Formula	Space group	System	Method	Volume [Å³ per atom]	experimental value
HfZrN2	P3m1	-	PET-MAD-S 1.6 (machine-learned potential)	11.8	-
LaLuO3	C2/m	-1.5% uniaxial strain along [010]	MACE-MPA-0 (machine-learned potential)	14.7	-
orthorhombic La2TiO5	-	+0.8% uniaxial strain along [100]	PBEsol	15.2	unstrained La2TiO5 (Pnma): volume = 15.47 Å³/atom (diffraction)
ordered Ta0.5Nb0.5Sb	Cm	-	WC	21.1	-